beta-SeCl4 by SCAN → atomic volume 27.8 A^3/atom [experimental value: volume = 27.18 Å³/atom (diffraction)]
orthorhombic PbVO3Cl [No. 62] by LDA → atomic volume 14.8 A^3/atom